First-principles data

1. orthorhombic perovskite MnLaO3, neutral point defect V_La, 40-atom supercell: PBEsol+DMFT largest lasting moment of a d shell in the paramagnet 3.563 μB, largest instantaneous moment of a d shell 3.727 μB
2. monoclinic LiO2 (lithium oxide) (space group P21/c), neutral point defect V_O (4-fold site), 24-atom supercell, O-rich conditions: PBEsol formation energy 1.1 eV
3. hexagonal GdInO3 (gadolinium indium oxide) (space group P63cm), point defect Pb_In, 1 out of 6: r2SCAN (remark: doubtful: the cell isn't fully relaxed) net spin moment of the cell 42.97 μB, largest spin moment on one atom 6.930 μB
4. monoclinic Ba2In2O5 (barium indium oxide) (space group C2/m), point defect Pb_In, 1 out of 8: LDA (remark: doubtful: the moment doesn't fit the electron count, so bands are partly filled on this k-mesh) net spin moment of the cell 0.853 μB, largest spin moment on one atom 0.159 μB
5. rhombohedral WK3O3F3 (space group R3), point defect Ba_K (site 2 of 3), 1 out of 12: LDA (remark: doubtful: it includes the strain energy of another functional's geometry) substitution energy -0.4 eV
6. monoclinic YSc2N3 (yttrium scandium nitride) (space group P21/m), (100)-oriented surface, film 11.3 angstroms in thickness: HISS computed smallest direct gap 1.238 eV
7. tetragonal Ni-Cu-In compound Ni2CuIn (space group I-4m2), (100)-oriented surface, film 9.3 angstroms in thickness: LDA (remark: doubtful: it includes the strain energy of another functional's geometry) surface energy 1.9 J/m²
8. β-BeO: LC-ωPBE computed widest gap near the Fermi level 14.90 eV, computed gap between filled and empty levels 14.90 eV; vs experimental value: BeO (P63mc): band gap = 10.4 eV
9. rhombohedral ZrVCN (space group R-3m), neutral point defect v_C, 32-atom supercell: HSE06 (remark: doubtful: the average over energy may be far from the value at the Fermi level itself, and can even change the other way) density of states within about 0.4 eV of the Fermi level 0.314 states/eV per atom
10. monoclinic Mo2As3 (molybdenum arsenide) (space group P21/m), (100)-oriented surface, film 12.0 angstroms in thickness: PBEsol surface energy 1.0 J/m²
11. cubic SrSc2O4 (strontium scandium oxide) (space group Fd-3m), neutral point defect V_Sr, 56-atom supercell: HSE06 (remark: doubtful: the run may have ended in a false, metastable or unconverged electronic or spin state) computed widest gap near the Fermi level 4.277 eV, computed gap between filled and empty levels 0.000 eV, largest spin moment on one atom 0.697 μB
12. CoCrP2 (space group Pmc21): PBEsol formation energy -0.7 eV per atom
13. monoclinic InGa5AlAs7 (indium gallium aluminum arsenide) (space group Cm), point defect S_As (site 7 of 7), 1 out of 21: PBEsol (remark: doubtful) substitution energy 0.3 eV
14. hexagonal Y-Zn-Sn compound YZnSn (space group P63/mmc), point defect Ca_Y (next to 6 Zn), 1 out of 12: HSE06 (remark: doubtful) substitution energy 0.6 eV
15. tetragonal RhCo8S8 (rhodium cobalt sulfide) (space group I4/mmm), point defect P_S (5-fold site), 1 out of 16: r2SCAN lattice constant a 6.940 Å, lattice constant c 9.801 Å, mean distance from the doped site to its 5 nearest neighbours 2.221 Å, change in volume per atom -0.001 %
16. tetragonal ZnCu2CaBa2O6 (space group P4/mmm), (101)-oriented surface, film 3.7 angstroms in thickness: EV93 work function 3.2 eV
17. rhombohedral Bi2Se3 (bismuth selenide) (space group R-3c), point defect Ti_Bi, 1 out of 12: TM net spin moment of the cell 1 μB, largest spin moment on one atom 0.788 μB
18. rhombohedral Ga6AlAs7 (gallium aluminum arsenide) (space group R3), neutral point defect V_As (site 1 of 3), 42-atom supercell: r²SCAN+rVV10 (remark: doubtful) net spin moment of the cell 0.500 μB, largest spin moment on one atom 0.051 μB
19. LiNbO3-type MgTiO3 (space group R3c), Ta substituting for Ti, 1 in 8: PBEsol net spin moment of the cell 0.999 μB, largest spin moment on one atom 0.158 μB
20. orthorhombic Mg-Sc-In compound MgSc2In (space group Cmcm), point defect Cd_In, 1 out of 12: PBEsol density of states within about 0.4 eV of the Fermi level 0.815 states/eV per atom
21. orthorhombic TaNiGe (tantalum nickel germanide) (space group Pnma), (001)-oriented surface, film 10.7 angstroms in thickness: r2SCAN surface energy 2.6 J/m²
22. L21 AlRu2Nb: revTPSS density of states within about 0.4 eV of the Fermi level 0.116 states/eV per atom
23. Pd8SbTe2, thin film exposing the (100) face, ca. 7 Å thick, in the ordered crystal's own setting, outermost Te sites occupied by S: HSE06 density of states within about 0.2 eV of the Fermi level 0.247 states/eV per atom
24. hexagonal Ni-Sn compound NiSn3 (space group P63/m), (0001)-oriented surface, film 7.9 angstroms in thickness: rVV10 (remark: doubtful) density of states within about 0.2 eV of the Fermi level 0.568 states/eV per atom
25. trigonal Pd-Ag compound Pd2Ag7 (space group P-31m), (0001)-oriented surface, film 20.8 angstroms in thickness: r²SCAN+SOC (remark: doubtful: it includes the strain energy of another functional's geometry) surface energy 0.9 J/m²
26. trigonal Ru-Cu-Al compound Ru3CuAl2 (space group P-3m1), (10-10)-oriented surface, film 10.9 angstroms in thickness: r2SCAN density of states within about 0.2 eV of the Fermi level 0.793 states/eV per atom
27. tetragonal LaSb2 (lanthanum antimonide) (space group P4/nmm), (100)-oriented surface, film 4.5 angstroms in thickness: HSE06 computed band gap 0.0 eV; vs experimental value: bulk LaSb2 (Cmce): band gap = 0 eV (a metal, no gap)
28. tetragonal ordered In0.8Al0.2As (space group I-4): r²SCAN+rVV10 hole mass (harmonic mean over directions) 0.102 m_e
29. tetragonal Ti-Cu-Al compound TiCuAl4 (space group I4/mmm), point defect Hf_Ti, 1 out of 4: mBEEF density of states within about 0.4 eV of the Fermi level 0.714 states/eV per atom
30. ilmenite-type ZnSiO3 (space group R-3), point defect As_Si, 1 out of 8: PBEsol+D3 (remark: doubtful: it includes the strain energy of another functional's geometry) substitution energy 6.1 eV
31. La4PbGeI4 (space group C2/m): r²SCAN+rVV10 computed band gap 0.3 eV
32. CaF2-type NiSi2: PBEsol volume 13 Å³ per atom; vs experimental value: volume = 13.17 Å³/atom (diffraction)